Q: What does PBE+D3(BJ) give for NaCu3O2 in R-3m (remark: doubtful: it includes the strain energy of another functional's geometry)?
A: The formation energy is -0.6 eV per atom.

Task: estimate the PBEsol result for rhombohedral PbBeSSe in R3m.
Answer: formation energy -0.5 eV per atom

Task: estimate the rVV10 result for trigonal Sn<sub>4</sub>SiSe<sub>10</sub> in P-3m1 (remark: doubtful: it includes the strain energy of another functional's geometry).
Answer: formation energy -0.2 eV per atom

Q: What does PET-OMat-S (machine-learned potential) give for cubic HfGa<sub>4</sub> in Im-3m?
A: The formation energy is 0.1 eV per atom.

Task: estimate the r2SCAN result for monoclinic Hf<sub>5</sub>ZrN<sub>6</sub> in P2/m.
Answer: formation energy -2.0 eV per atom

Task: estimate the PBEsol result for trigonal GaAlAs<sub>2</sub> in P3m1.
Answer: formation energy -0.4 eV per atom

Task: estimate the PBE result for tetragonal Hf<sub>3</sub>SnO<sub>8</sub> in P4/mmm.
Answer: formation energy -2.9 eV per atom

Task: estimate the PET-OMat-S (machine-learned potential) result for orthorhombic Sn<sub>2</sub>GeC<sub>7</sub> in Imm2.
Answer: formation energy 1.0 eV per atom

Q: What does PBE+U give for orthorhombic NdFeO<sub>3</sub> in Pnma?
A: The formation energy is -2.8 eV per atom.
Measurements on it find a formation enthalpy of -1360 kJ/mol, or -2.819 eV/atom (compiled experimental thermochemistry).

Q: What does PBE give for orthorhombic AuAg<sub>9</sub>In<sub>2</sub> in Cmmm (remark: doubtful: it includes the strain energy of another functional's geometry)?
A: The formation energy is 0.0 eV per atom.

Task: estimate the PBE result for B1-MoN.
Answer: formation energy 0.0 eV per atom
As measured, MoN (phase not stated) has a formation enthalpy of -17 kcal/mol.

Task: estimate the PBEsol result for tetragonal Cd4SeSTe2 in P4/mmm.
Answer: formation energy -0.3 eV per atom

Q: What does PBE give for hexagonal BaCo<sub>9</sub>P<sub>5</sub> in P6<sub>3</sub>/mmc?
A: The formation energy is -0.6 eV per atom.

Q: What does LDA give for monoclinic HfSiO<sub>4</sub> in P2 (remark: doubtful: it includes the strain energy of another functional's geometry)?
A: The formation energy is -3.2 eV per atom.
Measurements on HfSiO4 (I41/amd) find a formation enthalpy of -2050 kJ/mol (powder, 298 K, drop solution calorimetry).

Q: What does PBEsol give for trigonal GaBP<sub>2</sub> in P3m1?
A: The formation energy is -0.2 eV per atom.

Task: estimate the PBE result for rhombohedral InScGaAlO<sub>6</sub> in R3.
Answer: formation energy -2.4 eV per atom

Q: What does PBE+D3(BJ) give for Cu6SeS5 in P3m1 (remark: doubtful: it includes the strain energy of another functional's geometry)?
A: The formation energy is -0.2 eV per atom.

Task: estimate the WC result for monoclinic In<sub>2</sub>Al<sub>2</sub>P<sub>3</sub>As in Pm (remark: doubtful: it includes the strain energy of another functional's geometry).
Answer: formation energy -0.4 eV per atom

Task: estimate the PBEsol result for Fe5CoNi2B8 in Pm.
Answer: formation energy -0.4 eV per atom

Q: What does SevenNet-l3i5 (machine-learned potential) give for cubic Pb<sub>2</sub>ScTaO<sub>6</sub> in Fm-3m?
A: The formation energy is -2.4 eV per atom.

Q: What does r2SCAN give for tetragonal Ni<sub>2</sub>Zn<sub>2</sub>PAs in P4mm (remark: doubtful: it includes the strain energy of another functional's geometry)?
A: The formation energy is -0.1 eV per atom.

Q: What does PBEsol give for orthorhombic TiNbN<sub>2</sub> in Imma?
A: The formation energy is -1.6 eV per atom.

Q: What does PBEsol give for monoclinic CoNi<sub>3</sub>Ge<sub>2</sub>Si<sub>2</sub> in Pm?
A: The formation energy is -0.5 eV per atom.

Q: What does PBE give for rhombohedral Ag<sub>2</sub>Cu<sub>3</sub>Cl<sub>4</sub>Br in R3m?
A: The formation energy is -0.4 eV per atom.